When orthorhombic barium disilicide (-1.6% (010) biaxial strain) is calculated with SG4, the V/N is 26.8 Å3/atom. Experiment gives unstrained BaSi2 (Pnma) a volume of 29.03 Å³/atom (diffraction).